When a sheet of MoS2 (+3% uniaxial strain along a shortest lattice vector, other dimensions held) is calculated with PBE, the ionization potential is 5.85 eV. Measurements on ScNbO4 (P2/c) find an optical gap of 4.8 eV (from a fit with excitons, not a Tauc plot, at room temperature, by diffuse reflectance, on a powder). We ran PBEsol on ScNbO₄ (P-4m2) (under an applied pressure of 16 GPa) and found that its theoretical band gap is 1.77 eV. When GaVCGe (P3m1) (under an applied pressure of 1.5 GPa) is calculated with PET-OMat-S (machine-learned potential), the volume is 15.2 Å³/atom. When Zn2SSe (R3m) is calculated with PBEsol, the formation energy is -0.73 eV/atom. When Y2CoTiO6 (Fm-3m) is calculated with rev-vdW-DF2+U, the magnetic moment is 0.08 μB/atom. When Sn₄S₇Se (Pm) (-3% axial strain in the [100] direction) is calculated with SevenNet-l3i5+D3(BJ) (machine-learned potential), the volume is 23.1 Å³/atom. When Na2PbNP (P4/mmm) is calculated with PET-OMat-S (machine-learned potential), the elastic constant C44 is 25.75 GPa. In the lab, unstrained SiO2 (quartz, P3121) shows a band gap of 9.0 eV (approximate). When SiO₂ (P6₃22) ((11-20) biaxial strain, ε = +1.5%) is calculated with HSE06@PBE, the theoretical band gap is 7.18 eV. We ran PBE on LuAuSn (F-43m) (uniaxially strained by +1.6% along [001], zero transverse strain) and found that its density of states within about 0.2 eV of the Fermi level is 0.083 states/eV per atom, its energy relative to the unstrained cell is 2.447 meV/atom and its uniaxial stress, positive in tension is 1.966 GPa. We ran PBEsol on GaBP₂ (P-4m2) (lattice fixed to that of InBP₂) (remark: doubtful: the gap is so narrow that the bands may be crossed or inverted) and found that its theoretical smallest direct gap is 0.976 eV. When WMo₇N₈ (P3m1) is calculated with PET-OMat-S (machine-learned potential), the volume is 10.1 Å³/atom. We ran AM05 on GeSi₂O₆ (C2) ((100) biaxial strain, ε = +0.5%) (remark: doubtful) and found that its hole mass (harmonic mean over directions) is 3.572 m_e.